Computed values

formula  space group  system  method  remark  result  experimental value
LiNbP₃O₁₀H  C2, no. 5  at the lattice parameters of LiVP₃O₁₀H  revPBE  doubtful  density of electronic states g(E) within roughly 0.4 eV on either side of the Fermi level 0.439 states/eV per atom  -
ScHfFe₄  F4̄3m, no. 216  -  PET-OMat-S (machine-learned potential)  without LO-TO splitting  top zone-centre optical mode 342 cm^-1  -
Mo₂Ti₂Si₃Ge  Pm, no. 6  -  DFT (r2SCAN)  -  calculated energy band gap 0.00 eV  -
CdI2-type MgI2  P-3m1  +2.25% shear strain between [1-100] and [11-20]  PBE+D3(BJ)  without LO-TO splitting  top zone-centre optical mode 267 cm^-1  -
SrCrFeO4  Cmc21  -  PBE+U  -  maximum site-projected spin moment 4.110 Bohr magnetons  -
LiCrMn₃O₈  P1̄, no. 2  -  DFT (PBE)  doubtful: it includes the strain energy of another functional's geometry  ΔHf -1.83 eV/atom  -
Hg2SSe  Cm  -  PET-OMAD-S (machine-learned potential)  without LO-TO splitting  top zone-centre optical mode 259 cm^-1  -
W₄MoN₅  Cm, no. 8  uniaxial [100] strain of +2%  WC  -  calculated energy band gap 0.00 eV  -
NbTi₂TaGe₄  Pmmm, no. 47  under 16 GPa  DFT (r2SCAN)  -  density of electronic states g(E) within roughly 0.2 eV on either side of the Fermi level 0.459 states/eV per atom  -
NaTiSi2O6  C2/c  +1.5% uniaxial strain along [100]  DFT (PBEsol)  -  maximum site-projected spin moment 0.857 Bohr magnetons  -
Hf₂S₃O  P2₁, no. 4  ε_biax = -1.2% in the (001) plane  DFT (PBE)  -  reciprocal of the direction-averaged inverse hole effective mass 0.537 m_e; strain-induced change in total energy 3.013 meV atom⁻¹; mean in-plane stress σ∥ (positive = tensile) -2.060 GPa  -
In₈P₃As₂Sb₃  P3m1, no. 156  -  PET-MAD-S 1.6 (machine-learned potential)  -  ΔHf -0.27 eV/atom  -
fluorite CdF2  Fm-3m  -  DFT (r2SCAN)  -  calculated minimum direct band gap 4.019 eV  smallest direct gap 8.7 eV
pretulite (ScPO₄)  -  ε_biax = +0.5% in the (001) plane  DFT (PBEsol)  -  lowest q = 0 optical phonon frequency ν_opt (minus sign if imaginary) 122.5 cm^-1; direction-averaged optical dielectric constant 3.829; mean long-wavelength refractive index 1.957; extraordinary minus ordinary refractive index 0.146  -
α-LiBO₂  -  uniaxial [001] strain of -0.75%  DFT (PBEsol)  doubtful  reciprocal of the direction-averaged inverse hole effective mass 2.137 m_e  -
LaRu₃SiSb  P6̄m2, no. 187  uniaxial [11̄00] strain of +1.6%  PET-OMAD-S (machine-learned potential)  -  strain-induced change in total energy 2.164 meV atom⁻¹; uniaxial stress (+ tensile, − compressive) 2.269 GPa  -
ZrMoN₂  P6̄m2, no. 187  -  MACE-MPA-0 (machine-learned potential)  -  volume per atom 13.0 Å^3/atom  -
InGa₂N₂As  P3m1, no. 156  -  DFT (PBEsol)  -  volume per atom 16.2 Å^3/atom  -
VW₂SiGe₅  Cm, no. 8  -  DFT (PBE)  doubtful: it includes the strain energy of another functional's geometry  ΔHf -0.04 eV/atom  -
NbSTe  P-6m2  -  rev-vdW-DF2  -  calculated energy band gap 0.00 eV  -
A15 V₃Co  -  +1.6% biaxial strain parallel to (001), zero out-of-plane strain  DFT (PBE)  doubtful  density of electronic states g(E) within roughly 0.2 eV on either side of the Fermi level 0.794 states/eV per atom  -
ZrPtS₂Se₂  Pm, no. 6  at the lattice parameters of TiPtS₂Se₂  PBE+D3(BJ)  -  lowest q = 0 optical phonon frequency ν_opt (minus sign if imaginary) 92.09 cm^-1  -
Rh  Fm3̄m, no. 225  under 9 GPa  PET-OMat-S (machine-learned potential)  -  volume per atom 13.6 Å^3/atom  Rh (Fm-3m) at ambient pressure: volume 13.75 Å³/atom (diffraction)
SnHf₃O₈  P3m1, no. 156  ε_biax = -1% in the (101̄0) plane  DFT (PBE)  doubtful  reciprocal of the direction-averaged inverse hole effective mass 1.845 m_e  -
Cu₂AlGaO₄  P3̄1m, no. 162  -  MACE-MPA-0 (machine-learned potential)  -  compression modulus 148 GPa  -
TaNbN₂  P6̄, no. 174  uniaxial [0001] strain of +2%  DFT (PBEsol)  -  volume per atom 11.3 Å^3/atom  -
InCo₃BiS₂  R3̄m, no. 166  +3% biaxial strain parallel to (0001), zero out-of-plane strain  MACE-MPA-0 (machine-learned potential)  -  strain-induced change in total energy 15.39 meV atom⁻¹; mean in-plane stress σ∥ (positive = tensile) 4.610 GPa  -
Cd₄SSeTe₂  Pm, no. 6  under 1.5 GPa  DFT (PBE)  -  conduction-band effective mass 0.06 m_e  -
tetragonal GeO₂  -  ε_biax = +3% in the (001) plane  DFT (PBE)  -  lowest q = 0 optical phonon frequency ν_opt (minus sign if imaginary) 162.8 cm^-1  -
24R-SiC  -  ε_biax = +0.5% in the (0001) plane  DFT (PBEsol)  -  conduction-band effective mass 0.44 m_e  unstrained SiC (phase not stated): electron mass 0.6 m_e (mean value)
Tl2LaLuS4  C2/m  -  HSE06@PBE  -  calculated minimum direct band gap 2.439 eV  -
In₂SbAsSe₃Te₃  -  two-dimensional (2D) nanosheet  PET-MAD-S 1.6 (machine-learned potential)  -  ΔHf -0.27 eV/atom  -